Calculated properties

With HLE17, we obtain for tetragonal InNaTe2 (I4/mcm) (on the r2SCAN+rVV10 structure) a calculated energy gap of 1.02 eV. Calculations on orthorhombic SnCsI3 (Pnma) with HSE06, corrected for spin-orbit coupling (remark: it relaxed far from the starting structure) yield a calculated energy gap of 0.86 eV. In the lab, Ga2CoO4 (spinel, Fd-3m) shows a band gap of 3.55 eV. Calculations on orthorhombic Ga2CoO4 (Imma) with r²SCAN0 yield a calculated energy gap of 3.98 eV. Measurements on CsF (Fm-3m) find a band gap of 9.8 eV (single crystal, direct). Calculations on rock salt CsF (on the r2SCAN structure) with CAM-B3LYP yield a calculated energy gap of 10.33 eV. Calculations on orthorhombic KYTe2O6 (Pnma) (on the r2SCAN structure) with PBE0 yield a calculated energy gap of 4.97 eV. Calculations on trigonal Ta2NiBa3O9 (P-3m1) with HSEsol yield a calculated energy gap of 4.83 eV. Experiment gives BiOCl (P4/nmm) a band gap of 3.19 eV. Calculations on tetragonal BiOCl (P4/nmm) with revTPSS yield a calculated energy gap of 2.60 eV. With vdW-DF-cx, we obtain for berthierite (FeSb2S4) a calculated energy gap of 0.14 eV. As measured, Zn3P2 (P42/nmc) has a band gap of 1.5 eV (tetragonal, direct). With HSE, we obtain for α-Zn3P2 (P42/nmc) (on the r2SCAN structure) a calculated energy gap of 1.21 eV. When In2CdS4 (Fd-3m) is measured, the band gap is 2.2 eV (single crystal, 0 K, electrical measurements). With HSE06+D3, we obtain for cubic In2CdS4 a calculated energy gap of 2.48 eV. Calculations on tetragonal scheelite VBiO4 with r²SCAN0 yield a calculated energy gap of 4.34 eV. As measured, NaAl11O17 (P63/mmc) has a band gap of 6.0 eV (β-alumina). Calculations on NaAl11O17 (P63/mmc) with LAK yield a calculated energy gap of 5.32 eV. Calculations on monoclinic Ba2RbP5O15 (Pc) (on the r2SCAN structure) with HISS yield a calculated energy gap of 8.14 eV. Measurements on CdS (F-43m) find a band gap of 2.31 eV (zincblende). With MS2, we obtain for zinc blende CdS a calculated energy gap of 1.43 eV. Measurements on SnS2 (P-3m1) find a band gap of 2.22 eV (single crystal, n-type, grown by chlorine vapor transport). Calculations on 1T-SnS2 (on the r2SCAN+rVV10 structure) with LC-ωPBE yield a calculated energy gap of 6.96 eV. With DD-RSH-CAM, we obtain for monoclinic Pr2Te4O11 (C2/c) (on the r2SCAN structure) (remark: 4f levels left out) a calculated energy gap of 5.75 eV. As measured, B4C (R-3m) has a band gap of 2.0 eV (icosahedral). With vdW-DF2, we obtain for rhombohedral B4C a calculated energy gap of 1.74 eV. Experimentally, LiCl (Fm-3m) has a band gap of 9.5 eV (approximate, exciton absorption not clearly separated, optical absorption). Calculations on B1 LiCl (on the r2SCAN structure) with r²SCAN with spin-orbit coupling yield a calculated energy gap of 7.25 eV. Experimentally, Pb5S2I6 (C2/m) has an optical gap of 2.0 eV (approximate value, reflection spectra). With G0W0@r²SCAN, we obtain for monoclinic Pb5S2I6 (C2/m) (on the r2SCAN+rVV10 structure) a calculated energy gap of 2.82 eV. With rev-vdW-DF2, we obtain for wolframite-type WFeO4 a calculated energy gap of 0.00 eV. Calculations on monoclinic SrSeO4 (P21/c) (on the r2SCAN structure) with HISS yield a calculated energy gap of 7.07 eV. Calculations on cubic Al2Mn3Si3O12 (Ia-3d) with HSEsol yield a calculated energy gap of 5.35 eV. As measured, SrBi2Nb2O9 (Cmc21) has a band gap of 3.43 eV (powder, UV-visible absorption edge). With DD-RSH-CAM with spin-orbit coupling, we obtain for SrBi2Nb2O9 (Cmc21) (on the r2SCAN structure) a calculated energy gap of 4.35 eV. As measured, CsScSe2O6 (Pnma) has an optical gap of 5.2 eV (298 K, UV-vis diffuse reflectance). Calculations on orthorhombic CsScSe2O6 (Pnma) with HSEsol yield a calculated energy gap of 5.85 eV.